According to PBEsol, GaAlAsN (I212121) has an average electron effective mass of 0.14 m_0.
According to PET-OMat-S (machine-learned potential), Si2CGe (R3m) (+3% uniaxial strain along [0001]) has a V/N of 15 Å³ per atom.
At the LDA level, NbCr2N3 (Immm) (remark: doubtful: it includes the strain energy of another functional's geometry) shows a ΔH_f of -0.9 eV atom⁻¹.
At the PET-OMAD-S (machine-learned potential) level, HgPb2S2Te (P3m1) shows a Hill shear modulus of 5.68 GPa, an E_VRH of 15.77 GPa, a single-crystal elastic constant C11 of 58.20 GPa, a single-crystal elastic constant C12 of 48.89 GPa, a single-crystal elastic constant C13 of 6.52 GPa and a single-crystal elastic constant C33 of 22.01 GPa.
According to WC, PdCu3N (Pm-3m) (+1.5% biaxial strain in the (110) plane) (remark: doubtful) has an average in-plane stress (tensile positive) of 4.047 GPa.
According to PBE, HfGeW2O10 (Pmm2) (remark: doubtful: the gap is so narrow that the bands may be crossed or inverted) has a computed direct gap E_g,dir of 0.282 eV.
According to PBE, Ni2Ge (P63/mmc) (-2% biaxial strain in the (0001) plane) has a density of electronic states g(E) within roughly 0.2 eV on either side of the Fermi level of 0.616 states/eV per atom, a strain energy per atom of 13.04 meV/atom and an average in-plane stress (tensile positive) of -8.498 GPa.
According to r2SCAN, HfTiC2 (P4/mmm) has an a-axis lattice constant of 3.187 angstrom, a unit-cell edge length c of 4.492 angstrom, a density of 9.111 g/cm3 and a mean nearest-neighbor separation of 2.246 angstrom.
In experiments on BP (F-43m), the smallest direct gap is 4.25 eV (film, photo- and electroreflectance). At the GFN1-xTB (tight binding) level, zinc-blende BP (F-43m) shows a computed direct gap E_g,dir of 3.184 eV.
When unstrained PbI2 (2H, P-3m1) is measured, the density is 6.16 g/cm³. When unstrained PbI2 (CdI2 type, P-3m1) is measured, a = 4.549 Å. At the rev-vdW-DF2 level, 2H-PbI2 (P-3m1) (+1.5% biaxial strain in the (0001) plane) shows an a-axis lattice constant of 4.640 angstrom, a unit-cell edge length c of 6.916 angstrom, a density of 5.937 g/cm3, a mean nearest-neighbor separation of 3.260 angstrom, a min. I–1NN distance of 3.260 angstrom and a distance from I to its farthest first-shell neighbor of 3.260 angstrom.
At the HSE06@PBE level, BaSrZr2O6 (Amm2) (-1.5% biaxial strain in the (100) plane) shows a computed direct gap E_g,dir of 5.391 eV.
At the PET-OMAD-S (machine-learned potential) level, ordered CdS0.5Se0.5 (Cm) (Cm order with 56% unlike pairs) shows a ΔE relative to the Cm ordered structure (44% unlike pairs) of -1.540 meV/atom.